Q: What does DFT-PBEsol give for LiZnIn2 in R-3m?
A: The volume per atom is 20.3 Å³/atom.

Task: estimate the MACE-MPA-0 (machine-learned potential) result for CrRu2MoN4 in No. 156.
Answer: volume per atom 9.8 Å³/atom

Q: What does DFT-PBEsol give for Sc2S3 in No. 70 (+0.8% uniaxial deformation along [001])?
A: The volume per atom is 20.6 Å³/atom.

Task: estimate the DFT-PBEsol result for LiZrPdAl in No. 129.
Answer: volume per atom 16.0 Å³/atom

Task: estimate the SevenNet-l3i5 (machine-learned potential) result for NaIn2Br3 in Immm (Immm order).
Answer: volume per atom 35.0 Å³/atom

Task: estimate the vdW-DF-C09 result for Mg3Hg2Se2Te3 in Imm2.
Answer: volume per atom 31.1 Å³/atom

Q: What does DFT-HSE06 give for TiAu4 in No. 87 (+0.5% uniaxial deformation along [100])?
A: The volume per atom is 16.9 Å³/atom.

Q: What does PET-OMat-S+D3(BJ) (machine-learned potential) give for tellurite (TeO2) (under 2 GPa)?
A: The volume per atom is 14.6 Å³/atom.
Measurements on TeO2 (Pbca) at ambient pressure find a volume of 15.36 Å³/atom (diffraction).

Task: estimate the SevenNet-0 (machine-learned potential) result for Sr5SSe4 in Immm.
Answer: volume per atom 30.6 Å³/atom

Q: What does DFT-r2SCAN give for ordered HgSe0.75Te0.25 in No. 160 ((0001) biaxial strain, ε = +2%)?
A: The volume per atom is 31.8 Å³/atom.

Q: What does SevenNet-l3i5 (machine-learned potential) give for PbTiAs2O8 in No. 12 ((010) biaxial strain, ε = +3%)?
A: The volume per atom is 15.5 Å³/atom.

Task: estimate the DFT-PBEsol result for CaCu3Si2 in P6/mmm.
Answer: volume per atom 14.9 Å³/atom

Q: What does rev-vdW-DF2 give for GeIn4STe6 in No. 164 ((0001) biaxial strain, ε = -3%)?
A: The volume per atom is 28.7 Å³/atom.

Task: estimate the PET-OMAD-S (machine-learned potential) result for ordered YP0.8Sb0.2 in No. 166 ((10-10) biaxial strain, ε = -1.5%).
Answer: volume per atom 22.8 Å³/atom

Q: What does MEAM (force field) give for Fe3CoNi8 in No. 65 ((001) biaxial strain, ε = +0.5%)?
A: The volume per atom is 11.3 Å³/atom.

Task: estimate the DFT-PBEsol result for cotunnite HfO2 ((001) biaxial strain, ε = +3%).
Answer: volume per atom 10.0 Å³/atom
As measured, unstrained HfO2 (P21/c) has a volume of 11.53 Å³/atom (diffraction).

Q: What does DFT-PBEsol give for Nb3Pt2 in No. 194?
A: The volume per atom is 18.9 Å³/atom.

Task: estimate the DFT-r2SCAN result for NaBaCdSb in No. 216.
Answer: volume per atom 32.9 Å³/atom

Q: What does GFN1-xTB (tight binding) give for In4N3P in No. 8?
A: The volume per atom is 19.7 Å³/atom.

Q: What does r2SCAN+D3(BJ) give for C3H3N7O3 in No. 2 ((100) biaxial strain, ε = +1.6%)?
A: The volume per atom is 10.9 Å³/atom.
When unstrained C3H3N7O3 (P-1) is measured, the volume is 10.86 Å³/atom (150 K, diffraction).

Task: estimate the DFT (LDA) result for Mg2ZnGeO4 in No. 12.
Answer: volume per atom 10.2 Å³/atom

Task: estimate the PET-MAD-S 1.6 (machine-learned potential) result for ZnSe in No. 194.
Answer: volume per atom 22.6 Å³/atom
In the lab, ZnSe (F-43m) shows a volume of 22.76 Å³/atom (diffraction).

Task: estimate the rev-vdW-DF2 result for ordered Sn0.5Si0.5C3 in No. 38.
Answer: volume per atom 15.7 Å³/atom

Task: estimate the MACE-MPA-0 (machine-learned potential) result for Sc3HfN4 in No. 65 (-1% uniaxial deformation along [001]).
Answer: volume per atom 11.4 Å³/atom

Q: What does DFT-r2SCAN give for Zr2Ti4GeAs2 in No. 38 (under 1.5 GPa)?
A: The volume per atom is 17.5 Å³/atom.

Task: estimate the DFT-r2SCAN result for TaIr3Al2 in P4/mmm (at 20 GPa).
Answer: volume per atom 13.3 Å³/atom

Q: What does PET-OMat-S (machine-learned potential) give for BaAu2SiS3Se in No. 5 (ordering with C2 symmetry, 50% of pairs unlike)?
A: The volume per atom is 26.3 Å³/atom.

Q: What does vdW-DF-C09 give for RuI3 in No. 193?
A: The volume per atom is 30.8 Å³/atom.

Task: estimate the PET-MAD-S 1.6+D3(BJ) (machine-learned potential) result for SrMg3PbN4 in P1 (Cm order with 36% unlike pairs).
Answer: volume per atom 14.6 Å³/atom

Task: estimate the DFT-r2SCAN result for MgLaNi2Ga2 in P-3m1 (+1.6% biaxial strain in the (0001) plane).
Answer: volume per atom 18.4 Å³/atom

Q: What does DFT-PBEsol give for Cu2Sn2Te3 in No. 14 (under 4 GPa)?
A: The volume per atom is 22.4 Å³/atom.

Q: What does PET-MAD-S 1.6+D3(BJ) (machine-learned potential) give for Sb2Ga2SSe5 in No. 8 (-0.75% uniaxial deformation along [001])?
A: The volume per atom is 24.0 Å³/atom.